Calculations on Li6Co3I14 [P-1] with DFT (r2SCAN) yield an E_f of -0.8 eV atom⁻¹. Calculations on monoclinic PdLi2S2 [C2/m] with r²SCAN+rVV10 yield an E_f of -1.0 eV atom⁻¹. Calculations on monoclinic NiTeSe [C2/m] with DFT (r2SCAN) yield an E_f of -0.3 eV atom⁻¹. Calculations on tetragonal Pt2SeBr2 [I-4m2] with DFT (r2SCAN) yield an E_f of -0.4 eV atom⁻¹. With DFT-PBE, we obtain for orthorhombic Al5Ba2 [Cmcm] an E_f of -0.2 eV atom⁻¹. With DFT (r2SCAN), we obtain for tetragonal HgCuCs2F6 [I4/mmm] an E_f of -2.3 eV atom⁻¹. Calculations on monoclinic LuLiO2 [C2/c] with DFT (r2SCAN) yield an E_f of -3.1 eV atom⁻¹. With DFT (r2SCAN), we obtain for tetragonal NaTe [P4_2/mcm] an E_f of -0.7 eV atom⁻¹. In the lab, NaTe (phase not stated) shows a formation enthalpy of -173.3 kJ/mol, or -0.8981 eV/atom. With r²SCAN+D3, we obtain for orthorhombic Sc2S2ICl [Pmm2] an E_f of -2.1 eV atom⁻¹. Calculations on orthorhombic TaHfSi [Fmmm] with DFT (r2SCAN) yield an E_f of -0.7 eV atom⁻¹. With r²SCAN+U, we obtain for monoclinic Cr2O3F [P2_1] an E_f of -2.4 eV atom⁻¹. With DFT (r2SCAN), we obtain for orthorhombic Rh3Ce2Si5 [Ibam] an E_f of -1.0 eV atom⁻¹. With DFT-PBE, we obtain for orthorhombic Sc2O3 [Immm] an E_f of -3.5 eV atom⁻¹. Experimentally, Sc2O3 (Ia-3) has a formation enthalpy of -1906.7 kJ/mol (298 K). With DFT (r2SCAN), we obtain for monoclinic UO3 [P2/m] an E_f of -3.2 eV atom⁻¹. Experiment gives UO3 (γ) a formation enthalpy of -1223.8 kJ/mol (298.15 K). Calculations on orthorhombic Ni3CoGdB [Cmmm] with DFT (r2SCAN) yield an E_f of -0.4 eV atom⁻¹. Calculations on Li5Mg3MoO8F [P31m] with DFT (r2SCAN) yield an E_f of -2.6 eV atom⁻¹. Calculations on orthorhombic TlI7 [P2_12_12] with r²SCAN+rVV10 yield an E_f of -0.2 eV atom⁻¹. With r²SCAN+U+rVV10, we obtain for orthorhombic CrMn2Cl6 [Pnnm] an E_f of -1.5 eV atom⁻¹. With r²SCAN+U, we obtain for monoclinic CrPdAgF6 [Cm] an E_f of -2.1 eV atom⁻¹. Calculations on orthorhombic NbPbS3 [Pma2] with DFT (r2SCAN) yield an E_f of -1.0 eV atom⁻¹. With DFT (r2SCAN), we obtain for trigonal SrSi2 [P-3m1] an E_f of -0.4 eV atom⁻¹. In the lab, SrSi2 (I41/amd) shows a formation enthalpy of -120.9 kJ/mol (298 K, Knudsen effusion mass spectrometry and weight loss). Calculations on monoclinic MoZnCl4 [C2/m] with r²SCAN+U+rVV10 yield an E_f of -1.2 eV atom⁻¹. Calculations on Lu2O2IBr [P21/m] with HSEsol yield an E_f of -3.0 eV atom⁻¹. Calculations on orthorhombic Be5LiH11 [C222_1] with DFT (r2SCAN) yield an E_f of -0.1 eV atom⁻¹.